DFT results

BaCu2Te2 in #62 by PBEsol -> calculated smallest direct gap 0.479 eV
Pb3Sn2Se2Te3 in #160, (11-20) surface plane, 4.4 Å slab by r2SCAN -> calculated smallest direct gap 1.426 eV
KLiCrO4 in #82, (100) surface plane, 13.8 Å slab by PBEsol+U -> calculated smallest direct gap 3.274 eV
ordered In0.25Ga0.75P0.25As0.75 in #160, (11-20) surface plane, 6.1 Å slab by HSE06 -> calculated smallest direct gap 1.211 eV
BaTiO3 in #12, (001) surface plane, 12.1 Å slab by HSE06 -> calculated smallest direct gap 5.205 eV [experimental value: bulk BaTiO3 (tetragonal, P4mm): smallest direct gap 3.05 eV (single crystal, 298 K, from k^2 extrapolation, optical absorption edge)]
CsLi2Sb in Pmmn, (100) surface, 9.5 Å film by r2SCAN -> calculated smallest direct gap 1.642 eV
Ruddlesden–Popper NaLaTiO4, (100) surface plane, 7.5 Å slab by AM05 -> calculated smallest direct gap 3.100 eV
MgZn2N2 in #164, (10-11) surface plane, 5.1 Å slab by HSE06 -> calculated smallest direct gap 1.202 eV
SrB6 in #221 by HSE06 -> calculated smallest direct gap 0.458 eV [experimental value: band gap 1.0 eV (cubic hexaboride (CaB6 type), 20 K, ARPES)]
InAl2P2As, (100)-oriented film, roughly 8 angstroms thick, using the ordered phase's crystallographic axes, outermost arsenic atoms replaced by nitrogen by sX-LDA -> calculated smallest direct gap 0.733 eV
B5P2AsSb2 in #44, (010) surface plane, 6.8 Å slab by r2SCAN -> calculated smallest direct gap 0.721 eV
YbBr2 in #61, (010) surface plane, 13.5 Å slab by PBEsol -> calculated smallest direct gap 0.571 eV